Calculated properties

compound & space group & system & functional & computed E$_g$^dir [eV] & measured \\
\hline
rhombohedral GaAlO$_3$ & R$\bar{3}$ & +1.5% biaxial strain in the (0001) plane, other dimensions held & HSE06@PBE & 5.108 & GaAlO3 (alloy, R-3c): band gap 6.45 eV (film, XPS energy-loss onset) \\